Simulation summary

We ran r²SCAN+rVV10 on orthorhombic germanium disulfide [Fdd2] and found that its dν/dP of the highest-wavenumber mode is 6.5 cm-1/GPa, its −d ln ω_max/d ln V is 0.30, its smallest Gruneisen parameter of phonon modes at 50 cm-1 and above is -0.2 and its bulk modulus (K) is 20 GPa. Experimentally, GeS2 (amorphous) has a bulk modulus of 13.5 GPa.
When Ag2 O4 Si1 Zn1 [Pc] is calculated with r²SCAN, the dν/dP of the highest-wavenumber mode is 6.4 cm-1/GPa, the −d ln ω_max/d ln V is 0.76, the smallest Gruneisen parameter of phonon modes at 50 cm-1 and above is -0.1 and the bulk modulus (K) is 109 GPa.
We ran r²SCAN+U on CrF3 [R-3c] and found that its dν/dP of the highest-wavenumber mode is 0.1 cm-1/GPa, its −d ln ω_max/d ln V is 0.00, its smallest Gruneisen parameter of phonon modes at 50 cm-1 and above is -0.01 and its bulk modulus (K) is 39 GPa. Experiment gives it a bulk modulus of 29.2 GPa (high-pressure neutron powder diffraction).
When ZnGa₂O₄ (zinc gallate) [Imma] is calculated with r²SCAN, the dν/dP of the highest-wavenumber mode is 5.3 cm-1/GPa, the −d ln ω_max/d ln V is 1.50, the smallest Gruneisen parameter of phonon modes at 50 cm-1 and above is 0.25 and the bulk modulus (K) is 206 GPa. In the lab, ZnGa2O4 (spinel, Fd-3m) shows a bulk modulus of 233 GPa.
We ran r²SCAN on Mn6 Sn6 Zr1 [P6/mmm] and found that its dν/dP of the highest-wavenumber mode is 6.1 cm-1/GPa, its −d ln ω_max/d ln V is 1.54, its smallest Gruneisen parameter of phonon modes at 50 cm-1 and above is 0.3 and its bulk modulus (K) is 68 GPa.
When Bi1 S2 Sc4 [Cmcm] is calculated with r²SCAN, the dν/dP of the highest-wavenumber mode is 7.3 cm-1/GPa, the −d ln ω_max/d ln V is 1.64, the smallest Gruneisen parameter of phonon modes at 50 cm-1 and above is 0.3 and the bulk modulus (K) is 87 GPa.
We ran r²SCAN+U on La4 Li1 Ni1 O8 [Cmmm] and found that its dν/dP of the highest-wavenumber mode is 5.5 cm-1/GPa, its −d ln ω_max/d ln V is 1.20, its smallest Gruneisen parameter of phonon modes at 50 cm-1 and above is 0.72 and its bulk modulus (K) is 153 GPa.
When alpha-copper(II) orthovanadate is calculated with r²SCAN, the dν/dP of the highest-wavenumber mode is 4.0 cm-1/GPa, the −d ln ω_max/d ln V is 0.21 and the bulk modulus (K) is 48 GPa. As measured, it has a bulk modulus of 52 GPa (high-pressure synchrotron X-ray diffraction).
When β-Sn [I41/amd] is calculated with r²SCAN, the dν/dP of the highest-wavenumber mode is 5.4 cm-1/GPa, the −d ln ω_max/d ln V is 2.30, the smallest Gruneisen parameter of phonon modes at 50 cm-1 and above is 0.2 and the bulk modulus (K) is 54 GPa. Measurements on it find a bulk modulus of 58 GPa (polycrystal, 293 K).
When Ge3Sb2O9 [P63/m] is calculated with r²SCAN+rVV10, the dν/dP of the highest-wavenumber mode is 5.1 cm-1/GPa, the −d ln ω_max/d ln V is 0.24, the smallest Gruneisen parameter of phonon modes at 50 cm-1 and above is -1.7 and the bulk modulus (K) is 44 GPa.
We ran r²SCAN+rVV10 on gray antimony (Sb) and found that its dν/dP of the highest-wavenumber mode is -3.5 cm-1/GPa, its −d ln ω_max/d ln V is -0.80, its smallest Gruneisen parameter of phonon modes at 50 cm-1 and above is -3.1 and its bulk modulus (K) is 35 GPa. In experiments on Sb (R-3m), the bulk modulus is 40.4 GPa (trigonal, single crystal, 295 K, Reuss value from single-crystal elastic constants).
When laitakarite (Bi₄Se₃) [R3̄m] is calculated with r²SCAN+rVV10, the dν/dP of the highest-wavenumber mode is 1.6 cm-1/GPa, the −d ln ω_max/d ln V is 0.30, the smallest Gruneisen parameter of phonon modes at 50 cm-1 and above is 0.2 and the bulk modulus (K) is 35 GPa.